Calculated properties

Q: What does MACE-MPA-0 (machine-learned potential) give for a (110)-oriented surface of Heusler Co$_{2}$FeSi (6.0 Å thick layer)?
A: The surface energy is 2.0 J/m2.

Task: estimate the GGA-PBE result for a (11$\bar{2}$0)-oriented surface of ilmenite-type zinc metatitanate (5.1 Å thick layer).
Answer: calculated smallest direct gap 2.864 eV
When bulk ZnTiO3 (R-3) is measured, the band gap is 3.1 eV.

Q: What does GGA-PBEsol give for a bromine substitutional on sulfur ($\mathrm{Br_{S}}$) in O3-type sodium chromium disulfide (substituted fraction x = 1/14)?
A: The net spin moment of the cell is 22 μB and the largest spin moment on one atom is 2.816 μB.

Q: What does GGA-PBE give for a (111)-oriented surface of cubic diamond (carbon) (d$_{slab}$ = 22.7 Å, hydrogen termination)?
A: The calculated smallest direct gap is 2.580 eV.
Experiment gives C (Fd-3m) a smallest direct gap of 7.06 eV (extrapolated to 0 K, by spectroscopic ellipsometry, on type IIa diamond, or 7.14 eV by another analysis of the spectra).

Q: What does GGA-PBE give for a (100)-oriented surface of Na$_{2}$Au (I4/mcm, tetragonal) (11.1 Å thick layer)?
A: The surface energy is 0.4 J/m2.

Task: estimate the HSE06 result for a two-dimensional crystal of tetradymite-type Sb$_{2}$SeTe$_{2}$ (2L).
Answer: electron affinity 4.3 eV

Q: What does GGA-PBE give for Cd$_{8}$Zn$_{3}$HgS$_{2}$Se$_{10}$ (P1, triclinic)?
A: The calculated band gap is 0.5 eV.

Task: estimate the GGA-PBE result for rock-salt gadolinium nitride (remark: doubtful).
Answer: density of states within about 0.2 eV of the Fermi level 0.044 states/eV per atom and spin polarisation near the Fermi level 94.58 %

Q: What does GGA-PBEsol give for rutile SnO2 (P42/mnm)?
A: The lattice constant a is 4.762 Å, the lattice constant c is 3.206 Å, the density is 6.886 g/cm³, the mean distance to the nearest neighbour is 2.062 Å and the shortest distance between two atoms is 2.062 Å.
Measurements on it find a = 4.738, c = 3.188 Å (rutile, 299 K, X-ray diffraction) and a density of 6.99 g/cm³ (cassiterite, pure material).

Task: estimate the PET-MAD-S 1.6 (machine-learned potential) result for the neutral sulfur self-interstitial ($\mathrm{S_{i}}$) in MoReS$_{2}$Se$_{2}$ (P1, triclinic) (24-atom simulation cell, with respect to the elemental phases) (remark: doubtful: it includes the strain energy of another functional's geometry).
Answer: formation energy 3.4 eV

Task: estimate the vdW-DF-cx result for a (0001)-oriented surface of silver (R$\bar{3}$m, rhombohedral) (7.1 Å thick layer) (remark: doubtful).
Answer: work function 4.7 eV
Measurements on Ag (Fm-3m) find a work function of 4.52 eV.

Task: estimate the r²SCAN result for the (010) surface of Ag2CuAl2 (Immm) (5.9 Å film) (remark: doubtful: it includes the strain energy of another functional's geometry).
Answer: surface energy 1.2 J/m2

Task: estimate the GGA-PBE result for MnP-type palladium monosilicide (remark: doubtful: it includes the strain energy of another functional's geometry).
Answer: formation energy -0.5 eV/atom
Experimentally, it has a formation enthalpy of -54 kJ/mol.

Task: estimate the GGA-PBEsol result for a (110)-oriented surface of Cs$_{2}$TiCl$_{4}$Br$_{2}$ (Imm2, orthorhombic) (12.0 Å thick layer).
Answer: electron affinity 4.4 eV

Q: What does LDA give for 4H-SiC (P63mc)?
A: The formation energy is -0.3 eV/atom.
In experiments on SiC (P63mc), the formation enthalpy is -66.6 kJ/mol, or -0.345 eV/atom (4H).

Q: What does GGA-PBE give for Mg$_{3}$ZnO$_{4}$ (Pm$\bar{3}$m, cubic)?
A: The volume is 10 Å³/atom.

Task: estimate the GGA-PBEsol result for TiPdGe (P$\bar{6}$2m, hexagonal).
Answer: lattice constant a 6.557 Å, lattice constant c 3.686 Å, density 8.237 g/cm³, mean distance to the nearest neighbour 2.550 Å and shortest distance between two atoms 2.467 Å
Experimentally, it has a = 6.603, c = 3.7 Å (293 K, diffraction).

Q: What does HSE06@PBE give for a (100)-oriented surface of SnGeO$_{4}$ (Cmmm, orthorhombic) (9.7 Å thick layer)?
A: The electron affinity is 7.0 eV.

Task: estimate the GGA-PBE result for a sheet of Ga2TeSe (R3m) (2 layers) (remark: doubtful).
Answer: ionization potential 4.8 eV

Q: What does GGA-PBEsol give for a (001) surface slab of TaW$_{2}$ (thickness ≈ 14 Å, indexed as {110} in the underlying cubic cell, Mo substituted for the outermost W)?
A: The mean distance to the nearest neighbour is 2.698 Å, the height between the outermost atoms is 11.12 Å and the distance from a replaced site to the nearest atom of the rest of the film is 2.696 Å.

Q: What does revPBE give for a sheet of MnNiCl4?
A: The magnetic moment is 1.2 μB/atom.

Task: estimate the r²SCAN result for a (010)-oriented surface of Mg$_{2}$Bi (Amm2, orthorhombic) (3.5 Å thick layer).
Answer: ionization potential 3.9 eV

Task: estimate the GGA-PBE result for Cd2SeSO8 (Pm, No. 6).
Answer: density 4.659 g/cm³, mean distance to the nearest neighbour 1.700 Å, lattice constant a 4.992 Å, lattice constant b 6.611 Å, lattice constant c 5.013 Å and β of the conventional cell 92.05 °

Q: What does GGA-PBEsol give for a (001)-oriented surface of scheelite-type lutetium orthovanadate (I4$_{1}$/a, tetragonal) (11.0 Å thick layer)?
A: The mean distance to the nearest neighbour is 1.806 Å, the distance between the film's outermost nuclei is 10.00 Å and the shortest distance between two atoms is 1.695 Å.